Simulation summary

## Hf3SnO8 (I-42m)
DFT (LDA) results
calculated band-gap energy: 3.60 eV

## W3MoS8 (P-6m2)
GW (G0W0 from PBE) results
calculated band-gap energy: 1.38 eV
measured: Mo0.25W0.75S2 (alloy, P63/mmc): band gap 2.27 eV (1 layer, 300 K, scanning tunnelling spectroscopy)

## cubic RuTe2, biaxial ε∥ = +3%, (001) plane
B3LYP results
remark: doubtful: the step to a band edge, which was taken from another method's bands, may not hold here
calculated band-gap energy: 1.37 eV
measured: unstrained RuTe2 (Pa-3): band gap 0.39 eV (single crystal, optical absorption)

## YInAl2N4 (Pmmm), 5 GPa
HSE06@PBE results
calculated band-gap energy: 2.25 eV

## CaSnO2 (P4mm)
DFT (LDA) results
calculated band-gap energy: 1.54 eV

## BaSrHf2O6 (P4/mmm), biaxial ε∥ = -1.5%, (001) plane
rSCAN results
calculated band-gap energy: 4.24 eV

## half-Heusler PdMnSb (F-43m)
r2SCAN+rVV10 results
calculated band-gap energy: 0.00 eV

## TaMoS2Se2 (P-6m2), -3% (0001) biaxial strain, out-of-plane dimension fixed
RPBE results
calculated band-gap energy: 0.00 eV

## LiPSe2 (Cc)
HSE06@PBE results
calculated band-gap energy: 1.47 eV

## W2S3Te (Pmc21), -3.6% uniaxial strain parallel to [100]
PBE+D3(BJ) results
calculated band-gap energy: 0.83 eV

## YInN2 (P-3m1), 6 GPa
DFT-PBE results
calculated band-gap energy: 0.78 eV

## Al2AsP (P-4m2), -3% uniaxial strain parallel to [001]
GW (G0W0 from PBEsol) results
calculated band-gap energy: 1.76 eV

## W3Mo2CrN6 (C2/m), +2.4% (001) biaxial strain, out-of-plane dimension fixed
DFT-PBE results
calculated band-gap energy: 0.00 eV

## TaSbO5 (I4mm), at 4.5 GPa
DFT-r2SCAN results
calculated band-gap energy: 2.57 eV

## SnHgSeTe (Pm)
DFT-HSE06 results
calculated band-gap energy: 0.00 eV

## PtPdGa2 (P4/mmm)
DFT-PBE results
calculated band-gap energy: 0.00 eV